Calculated properties

- Ta2TiC2Si (I4mm, no. 107), neutral Si-site vacancy, 30-atom supercell, referenced to the pure elements: SevenNet-0 (machine-learned potential) (remark: doubtful: it relaxed to a cell whose proportions differ from the given one's by over 8%) formation energy E_f 1.74 eV
- Zr6RhBi2 (P-62m, no. 189), Ag dopant on a Bi site, 1/6 substitution: r2SCAN+rVV10 energy of substitution 1.85 eV
- Sc2V2O7 (C2/m, no. 12): HSE06 shortest interatomic distance d_min 1.737 Å
- HfCoSi(010) slab (Pnma, no. 62), slab thickness = 9.5 Å: LDA (remark: doubtful: it includes the strain energy of another functional's geometry) surface energy 2.92 J/m^2
- Mo3Ru2Ni (P-6m2), (11-20) surface, 8.2 Å film: HSE06 work function 4.10 eV
- CoI3 (C2/m, no. 12), Te dopant on an I site (site 1 of 2), 1/24 substitution: r2SCAN+rVV10 lattice constant a 6.636 Å, b-axis length 11.49 Å, c-axis lattice parameter 6.776 Å, average distance from the impurity site to the 2 nearest atoms 2.492 Å, volumetric strain based on volume per atom -0.279 %
- TiV7O16 (P1, no. 1): MACE-MPA-0 (machine-learned potential) atomic volume 10.9 Å³ per atom
- Cs2KIrF6(110) slab (Fm-3m, no. 225), slab thickness = 9.6 Å: r2SCAN+SOC E_vac − E_CBM 1.62 eV
- La2Ti2O7(110) slab (C2/m, no. 12), slab thickness = 5.8 Å: HSE06 calculated smallest direct gap 5.077 eV [observed: bulk La2Ti2O7 (monoclinic perovskite, P21): band gap = 3.8 eV]
- ZrS2Br2, Sb dopant on a S site (site 1 of 2) in a sheet, 8.33% Sb doping: HSE06 calculated largest Eg near the Fermi energy 1.220 eV, calculated highest occupied to lowest unoccupied eigenvalue gap 1.220 eV, total spin moment per cell 1 μ_B, largest local spin magnetic moment μ_spin 0.181 μ_B
- MgBi2O6 (P42/mnm, no. 136), Zr dopant on a Bi site, 1/8 substitution: r2SCAN lattice constant a 4.850 Å, c-axis lattice parameter 9.739 Å, average distance from the impurity site to the 6 nearest atoms 2.100 Å, volumetric strain based on volume per atom 0.058 %
- Mg4IrCu3 (P4/mmm, no. 123), neutral Cu-site vacancy (site 1 of 3), 32-atom supercell, referenced to the pure elements: r2SCAN-L (remark: doubtful: it includes the strain energy of another functional's geometry) formation energy E_f 0.37 eV
- CdZn5S4Te2 (P3m1, no. 156), neutral Te-on-Zn antisite (site 4 of 5), supercell size: 36 atoms: HSE06 calculated largest Eg near the Fermi energy 1.102 eV, calculated highest occupied to lowest unoccupied eigenvalue gap 1.102 eV
- In2GaAlSb4 (P-4m2, no. 115), neutral Ga-on-In antisite, supercell size: 32 atoms: PBEsol calculated highest occupied to lowest unoccupied eigenvalue gap 0.000 eV
- Ta2Co3Ni3Al4 (I4/mmm): LDA (remark: doubtful: it includes the strain energy of another functional's geometry) energy relative to the composition-weighted average of TaCo3Al2 and TaNi3Al2 in their P4/mmm forms 8.771 meV/atom
- NbAu2 (I4/mmm), Hf substituting for Nb, 1 in 9: r2SCAN lattice constant a 2.952 Å, c-axis lattice parameter 12.13 Å, average distance from the impurity site to the 12 nearest atoms 2.922 Å, volumetric strain based on volume per atom 0.795 %
- ZrTe2 (R-3m, no. 166): LDA average DOS within approximately ±0.2 eV of the Fermi level 0.308 states/eV per atom, Fermi-surface average of vF 4.541 10⁵ m/s
- C54 TiGe2 (Fddd): optB88-vdW atomic volume 16.7 Å³ per atom [observed: volume = 15.97 Å³/atom (diffraction)]
- AuInTe2 (I-42m, no. 121): HSE06 atomic volume 35.5 Å³ per atom
- BaS3 (Aea2, no. 41), Bi dopant on a S site (5-fold site), 1/24 substitution: B3PW91 calculated largest Eg near the Fermi energy 1.337 eV, calculated highest occupied to lowest unoccupied eigenvalue gap 1.337 eV, total spin moment per cell 1 μ_B, largest local spin magnetic moment μ_spin 0.333 μ_B [observed: BaS3 (P-421m): band gap = 2.51 eV (nanostructure, diffuse reflectance)]
- ZrSnSe4 (P21/m, no. 11), 2D form, 1-layer-thick film: optB86b-vdW E_vac − E_CBM 5.33 eV
- Y5ScN6 (C2/m), (010) surface, 5.1 Å film: r2SCAN surface energy 2.69 J/m^2
- YPdNiIn, (110)-oriented film, approx. thickness 9 Å, Tl instead of the outermost In: HISS+SOC average DOS within approximately ±0.2 eV of the Fermi level 0.420 states/eV per atom
- MgNb2O6 (P21/c, no. 14), neutral native O interstitial, 36-atom supercell, referenced to the pure elements: r2SCAN formation energy E_f 1.69 eV